First-principles data

AM05 run on ZB GaAs finished: Hill-averaged shear modulus G_H = 43.83 GPa, VRH Young's modulus = 108.1 GPa, second-order elastic constant C11 = 108.7 GPa, second-order elastic constant C12 = 47.07 GPa, second-order elastic constant C44 = 55.47 GPa [expt.: shear modulus 47 GPa (polycrystal, 298 K), Young's modulus 123 GPa, C11 122.1 GPa (zincblende), C12 53.2 GPa, C44 59.4 GPa (at room temperature, on a single crystal)]
WC run on theta-Al2Cu in I4/mcm finished: calculated bandgap energy = 0.00 eV [expt.: band gap 0 eV (Al2Cu type, a metal, no gap)]
PBEsol run on ZrTa2C3 in Cmcm finished: V/N = 11.5 Å^3/atom
PBEsol run on tetragonal Ru-Ni-Cu-Al compound RuNiCuAl3 in #99 finished: V/N = 12.7 Å^3/atom
r2SCAN run on trigonal SrHg2As2 (strontium mercury arsenide) in #164 finished: formation energy = -0.51 eV atom⁻¹
PET-OMat-S+D3(BJ) (machine-learned potential) run on Hg4ZnS2Se3 in Imm2 (remark: without LO-TO splitting) finished: maximum zone-center phonon frequency (no LO-TO splitting) = 293 cm-1
HSE06@PBE run on ordered GaTe0.5Se0.25S0.25, two-dimensional (2D) nanosheet finished: calculated bandgap energy = 1.64 eV
GLLB-SC run on rhombohedral Ag6BiSbSe6 in #146 finished: conduction-band effective mass = 0.42 m_e
PET-OMAD-S (machine-learned potential) run on Ni5Ga3 in Cmmm, -2% uniaxial strain along [001] finished: strain energy E_s = 2.078 meV/atom, applied uniaxial stress (σ > 0 for tension) = -2.866 GPa
PBE run on TaNbMo2Se8, sheet finished: work function Φ = 5.44 eV
PET-OMAD-S (machine-learned potential) run on tetragonal Cu2ZnHfS4 (copper zinc hafnium sulfide) in #82 finished: Hill-averaged shear modulus G_H = 19.54 GPa, VRH Young's modulus = 54.35 GPa, second-order elastic constant C11 = 99.22 GPa, second-order elastic constant C12 = 72.60 GPa, second-order elastic constant C13 = 74.98 GPa, second-order elastic constant C33 = 101.2 GPa
PBEsol run on wurtzite AlN in P63mc, -0.5% biaxial strain in the (0001) plane finished: out-of-plane strain ε_⊥ for the (0001) orientation = 0.295 %
PET-OMAD-S (machine-learned potential) run on hexagonal YRu3Si2 (yttrium ruthenium silicide) in #191, -1% (0001) biaxial strain finished: strain energy E_s = 1.945 meV/atom, avg. in-plane stress (+ = tension) = -2.050 GPa
PBEsol run on tetragonal Co-Ag-Al compound CoAgAl2 in #123 finished: formation energy = -0.36 eV atom⁻¹
PBE run on hexagonal Ta-Mn-Sn compound Ta3Mn3Sn2 in #187 finished: mass density = 11.66 g/cm3, average nearest-neighbour interatomic distance = 2.726 Å, lattice parameter a = 5.794 Å, unit-cell parameter c = 4.631 Å, average nearest-neighbor distance at the 12-coordinate Ta site = 2.861 Å
PBE0@PBE run on MoTe2 (molybdenum telluride), two-dimensional (2D) nanosheet finished: calculated direct band gap = 2.280 eV
PBEsol run on monoclinic Ag-Ni-Sn compound Ag2Ni3Sn2 in #12, under biaxial strain of -3.6% in the (001) plane, other dimensions fixed finished: average nearest-neighbour interatomic distance = 2.490 Å, distance from nickel to the closest atom in its first coordination shell = 2.475 Å, largest Ni–ligand distance in the first coordination shell = 2.665 Å
PET-MAD-S 1.6 (machine-learned potential) run on monoclinic ordered In0.25Ga0.75P in #8, +2.4% (100) biaxial strain finished: strain energy E_s = 12.27 meV/atom, avg. in-plane stress (+ = tension) = 3.718 GPa
HSE06@PBE run on trigonal ordered Ga0.75Al0.25Te0.125Se0.875 in #156, under biaxial strain of +1% in the (10-10) plane, other dimensions fixed finished: calculated direct band gap = 1.241 eV
PBEsol run on rhombohedral Ti3VC2N2 in #160 finished: density of states N(E) averaged over approximately E_F ± 0.2 eV = 0.405 states/eV per atom
PET-MAD-S 1.6 (machine-learned potential) run on cubic Lu-Hg compound LuHg in #221, same cell size and shape as LuAu finished: Hill-averaged shear modulus G_H = 35.58 GPa, VRH Young's modulus = 96.91 GPa, second-order elastic constant C11 = 136.7 GPa, second-order elastic constant C12 = 107.3 GPa, second-order elastic constant C44 = 63.28 GPa, polycrystalline Poisson's ratio ν (Hill average) = 0.362
PBE run on In3NPAs in P3m1 finished: density of states N(E) averaged over approximately E_F ± 0.2 eV = 0.117 states/eV per atom
PBE+D3(BJ) run on monoclinic AlNbSb2Cl2 in #10, same cell size and shape as AlNbAs2Cl2 finished: density of states N(E) averaged over approximately E_F ± 0.2 eV = 0.498 states/eV per atom
HSE06@PBE run on orthorhombic ordered TlCl0.25Br0.75 in #65 finished: calculated bandgap energy = 2.64 eV
PBE+D3(BJ) run on NbPtSSe3 in P3m1 finished: V/N = 20.4 Å^3/atom
MACE-MPA-0 (machine-learned potential) run on orthorhombic LaTiNSe2 in #24 finished: Hill-averaged shear modulus G_H = 23.67 GPa, VRH Young's modulus = 64.68 GPa
PBE+D3(BJ) run on ZnTe in F-43m finished: Hill-averaged shear modulus G_H = 19.27 GPa, VRH Young's modulus = 50.92 GPa, second-order elastic constant C11 = 63.38 GPa, second-order elastic constant C12 = 39.39 GPa, second-order elastic constant C44 = 26.48 GPa [expt.: shear modulus 23.5 GPa, Young's modulus 61.1 GPa, C11 71.3 GPa (cubic), C12 40.78 GPa (cubic, single crystal, 298 K), C44 31.2 GPa (cubic)]
PBE run on orthorhombic ordered Zr0.5Ti0.5O2 in #65 finished: mass density = 4.734 g/cm3, average nearest-neighbour interatomic distance = 2.006 Å, lattice parameter a = 6.708 Å, unit cell dimension b = 6.779 Å, unit-cell parameter c = 3.133 Å, average nearest-neighbor distance at the 6-coordinate Zr site = 2.100 Å [expt.: Zr0.5Ti0.5O2 (orthorhombic, Pbcn): density 5.15 g/cm³ (theoretical density from unit cell)]
GFN1-xTB (tight binding) run on trigonal NbSi7C8 in #156 finished: density of states N(E) averaged over approximately E_F ± 0.4 eV = 0.220 states/eV per atom
PBEsol run on ZrVSiGe in Pmm2, at 7.5 GPa finished: largest Ge–ligand distance in the first coordination shell = 3.037 Å, volumetric change = -4.703 %
PBEsol run on tetragonal KSbF6 in #132, P = 2.5 GPa finished: conduction-band effective mass = 0.91 m_e
WC run on cubic Al in #225 finished: V/N = 16.2 Å^3/atom [expt.: volume 16.41 Å³/atom (diffraction)]